Crystal	Symmetry	System	Method	Result	observed
orthorhombic YOBr3	#36	-	r²SCAN+rVV10	calculated Kane energy EP of the lowest direct interband transition 0.00 eV	-
cubic Li2ScIn	#225	-	r²SCAN+rVV10	highest Γ-point phonon frequency without LO–TO splitting 395 cm^-1; wavenumber of the softest optical phonon 151 cm^-1; Sc vibrational wavenumber (in phase with its own images) 177 cm^-1	-
tetragonal Zr3Fe8Sn	#115	-	DFT (r2SCAN)	site magnetic moment (max.) 2.57 Bohr magnetons; volume magnetization μ0M 1.04 T; abs(P(EF)) 2 %; E(lowest non-FM order) − E(FM) 111 meV per magnetic atom	-
L12 HfAl3	-	-	DFT (r2SCAN)	formation energy from the elements -0.41 eV atom⁻¹	HfAl3 (I4/mmm): formation enthalpy -148 kJ/mol (give or take 0.021, at 300 K, by direct drop calorimetry)
orthorhombic AlSbTe	#62	-	DFT (r2SCAN)	static k value 11.3	-
rhombohedral CeHgN2	#166	temperature: 300	Boltzmann equation in r²SCAN	Tr(κL)/3 (r2SCAN, T = 300 K) 19.5 W/m-K	-
Li2MgSe2	P-3m1	-	r²SCAN+rVV10	cell volume per atom 18.5 Å^3/atom	-
orthorhombic CaTiO3	-	-	DFT (r2SCAN)	net spin moment 0.00 Bohr magnetons per atom	-
orthorhombic RuCu2Ga3	#65	-	DFT (PBEsol)	ρ(300 K) 13.2 μΩ cm	-
hexagonal Cd(OH)Br	#186	-	r²SCAN+rVV10	mh* along the heaviest direction 23.76 m_0; VB1–VB2 splitting at the VBM 0.00 eV; smallest splitting between the lowest and next conduction bands near the conduction band minimum 2.28 eV; minimum splitting between the top two valence bands near the VBM 0.00 eV; mean in-plane effective mass of electrons me* 0.29 m_0	-
Cs6O2Te	P31m	-	r²SCAN+rVV10	density ρ 4.30 g cm⁻³; cohesion energy 2.63 eV atom⁻¹	-
tetragonal ThTiO4	#141	-	DFT (r2SCAN)	density ρ 6.38 g cm⁻³; energy relative to the most stable decomposition products 32 meV/atom; cohesion energy 7.37 eV atom⁻¹	-
orthorhombic YSc2Se3Cl3	#59	-	r²SCAN+rVV10	formation energy from the elements -2.26 eV atom⁻¹	-
orthorhombic Al2SnSb2	#62	-	HSE06+D3	net spin moment 0.00 Bohr magnetons per atom	-
orthorhombic Ra3Al2Sn2	#71	-	DFT (r2SCAN)	formation energy from the elements -0.52 eV atom⁻¹	-
AgRhS2	R-3m	-	DFT (r2SCAN)	cell volume per atom 19.3 Å^3/atom	-
rhombohedral CaGa2As2	#166	-	r²SCAN+rVV10	density ρ 4.83 g cm⁻³; energy relative to the most stable decomposition products -25 meV/atom; cohesion energy 3.65 eV atom⁻¹	CaGa2As2 (trigonal): density 4.793 g/cm³ (200 K, calculated from X-ray cell)
OsSbP	P21/c	-	DFT (r2SCAN)	density ρ 10.53 g cm⁻³; energy relative to the most stable decomposition products 77 meV/atom; cohesion energy 4.94 eV atom⁻¹	-
KNb4O6	P4/mmm	-	r²SCAN with the coupling to phonons	electronic heat capacity coefficient γel (r2SCAN functional) 10.93 mJ/(mol K²)	-
orthorhombic GeI2	#62	-	hybrid DFT (HSE06)	calculated Eg^dir 2.78 eV	GeI2 (P-3m1): band gap 2.59 eV (optical measurement)
orthorhombic Cd2ZnTe3	#44	-	r²SCAN+rVV10 with independent particles and r²SCAN+rVV10's gap, at long wavelengths	zero-frequency birefringence at the independent-particle level 0.013; long-wavelength refractive index (IPA) 2.81	-
monoclinic Na2NbWO5N	#7	-	r²SCAN+rVV10	formation energy from the elements -2.29 eV atom⁻¹	-
Ga4P4Se3S13	P1	-	r²SCAN+rVV10	electron density-of-states effective mass 1.43 m_0; lightest principal electron mass 0.77 m_0; maximum directional electron effective mass 4.35 m_0; vertical energy gap from the conduction band edge to the next band up 0.21 eV; hole density-of-states effective mass 3.01 m_0; lowest hole effective mass in any crystal direction 0.70 m_0	-
hexagonal BaAg2Tl	#194	-	DFT (r2SCAN)	net spin moment 0.00 Bohr magnetons per atom	-
iodosodalite (Na4Al3Si3O12I)	-	-	DFT (r2SCAN)	ε∞ (r2SCAN) 2.35	-
Sc2TiPt3	P4/mmm	-	DFT (r2SCAN)	cell volume per atom 17.1 Å^3/atom	-
orthorhombic ThTe3	#63	-	r²SCAN+rVV10	average in-plane plasma frequency 5.96 eV	-
orthorhombic KNaAg2Cl4	#65	-	DFT (r2SCAN)	formation energy from the elements -1.38 eV atom⁻¹	-
rhombohedral NaSnP	#160	-	r²SCAN+rVV10	density ρ 3.77 g cm⁻³; cohesion energy 3.10 eV atom⁻¹	-
CaMnZnP2	P21/m	-	r²SCAN, averaged at 300 K	direction-averaged hole mass 0.50 m_0	-
paraelectric SbSI	Pnma	-	DFT (r2SCAN)	ε_inf 9.06	SbSI (phase not stated): electronic permittivity 10 (along c, 295 K)
tetragonal BiPaO4	#123	-	hybrid DFT (HSE06)	calculated Eg^dir 3.16 eV	-